Calculated properties

Calculations on CrI2 (space group P21) (+1.5% biaxial strain in the (010) plane) with HSE06 yield a largest local magnetic moment (spin contribution) of 3.820 μ_B. In the lab, unstrained CrI2 (Cmc21) shows an ordered moment of 2.95 μB (for Cr, 8 K, time-of-flight neutron powder diffraction).
With PBE, we obtain for NiAs-type manganese selenide (space group P63/mmc, #194) (+3% equibiaxial strain in (0001), other strain components zero) a net magnetization of 0.0 Bohr magnetons per atom.
With r2SCAN, we obtain for the chromium niobium fluoride CrNbF6 (space group I4/mmm, #139) a largest local magnetic moment (spin contribution) of 3.721 μ_B.
Calculations on Pb3Zr2TiO9 (space group Amm2) (-1.5% biaxial strain in the (001) plane) with PBE yield a largest Zr–ligand distance in the first coordination shell of 2.289 Å and a strain perpendicular to the (001) plane of 1.387 %.
Calculations on the strontium magnesium nitride SrMg2N2 (space group P-3m1, #164) with PBE0 yield a calculated E_g^dir of 3.459 eV.
With PBE, we obtain for the lithium manganese telluride LiMn2Te4 (space group Fd-3m, #227) (magnetic moments reversed on every other (001) plane) a crystallographic density D_x of 5.567 g/cc and a mean distance to the closest neighbouring atom of 2.699 Å.
Calculations on diaboleite (H4Pb2CuO4Cl2) ((001) plane strained biaxially by -1%) with CHGNet 0.3.0 (machine-learned potential) yield an E_strain of 0.606 meV atom⁻¹ and a mean in-plane stress (negative in compression) of -0.625 GPa.
With PET-OMat-S (machine-learned potential), we obtain for LiPb (space group Fd-3m) a mean atomic volume of 26 Å^3/atom. Experiment gives LiPb (R-3m) a volume of 22.21 Å³/atom (diffraction).
Calculations on the strontium zirconium tin oxide Sr2ZrSnO6 (space group I4/m, #87) with PBEsol yield a mean atomic volume of 14 Å^3/atom.
With LAK, we obtain for fcc gold a mean atomic volume of 19 Å^3/atom. In the lab, it shows a volume of 16.96 Å³/atom (diffraction).
With PBEsol, we obtain for ScAlNb2O8 (space group C222) (+1.2% biaxial strain in the (010) plane) an E_strain of 3.293 meV atom⁻¹ and a mean in-plane stress (negative in compression) of 3.738 GPa.
Calculations on hexagonal yttrium orthoaluminate (space group P63/mmc, #194) (under an applied pressure of 4 GPa) with r2SCAN yield a mean atomic volume of 12 Å^3/atom. Experiment gives YAlO3 (P63/mmc) at ambient pressure a volume of 12.34 Å³/atom (diffraction).
With CHGNet 0.3.0 (machine-learned potential), we obtain for 2H-silicon carbide ((0001) plane strained biaxially by +1.5%) a mean atomic volume of 11 Å^3/atom. Experiment gives unstrained SiC (P63mc) a volume of 10.34 Å³/atom (diffraction).
Calculations on Ba2ZrTiO6 (space group P4mm) (+1.5% biaxial strain in the (001) plane) with rigid-ion Morse (force field) (remark: doubtful) yield a mean atomic volume of 14 Å^3/atom.
With PBE+D3, we obtain for AlCl3 (space group C2/m) (+1.5% biaxial strain in the (001) plane) a mean atomic volume of 24 Å^3/atom. In experiments on unstrained AlCl3 (C2/m), the volume is 22.09 Å³/atom (diffraction).
With PET-OMAD-S (machine-learned potential), we obtain for In3AlGa2P3As3 (space group P31m) (+1% biaxial strain in the (0001) plane) a mean atomic volume of 24 Å^3/atom.